Calculated properties

[r²SCAN+rVV10] diantimony triselenide (No. 12): single-crystal elastic constant C11 = 42.6 GPa, single-crystal elastic constant C12 = 10.2 GPa, single-crystal elastic constant C13 = 16.1 GPa, single-crystal elastic constant C22 = 87.0 GPa, single-crystal elastic constant C23 = 23.9 GPa, single-crystal elastic constant C33 = 41.9 GPa
[r²SCAN+U] PbSb2O6-type manganese(II) antimonate: largest magnetic moment from the spin density integrated over an atomic sphere = 4.37 Bohr magnetons; vs experimental value: MnSb2O6 (trigonal chiral P321): ordered moment = 4.6 μB (for Mn, 2.6 K, neutron powder diffraction)
[r²SCAN] Ga3 Ti4 (No. 176): principal component of the electric field gradient at the gallium site = -4.51 ×10²¹ V/m², EFG asymmetry parameter η at the Ga site = 0.98, magnitude of e²qQ/h at the Ga site = 18.6 MHz, position of the highest-frequency peak in the gallium NQR spectrum = 10.7 MHz
[HSE] ordered K1.5Na0.5NpO3 (No. 15): theoretical E_gap = 3.37 eV
[r²SCAN] Cu1 Ni1 Sn1 (No. 131): real part of the dielectric constant at a wavelength of 633 nm = 2.7, ε_2 at 633 nm = 12
[r²SCAN+rVV10] Ag2 Br6 Zr1 (No. 148): electron band mass = 1.70 m₀
[r²SCAN+rVV10] TaSe5 (Cmcm): plasma frequency ω_p = 3.52 eV, root-mean-square Fermi velocity = 7.17 ×10⁵ m/s, ρ·λ = 30.3 ×10⁻¹⁶ Ω m², min. plasma freq. = 0.67 eV, highest plasma frequency ω_p in any direction = 4.57 eV, ρ × λ (best axis) = 19.5 ×10⁻¹⁶ Ω m²
[r²SCAN] Bi2 Ti6 Zn1 (No. 189): bulk elastic modulus = 104 GPa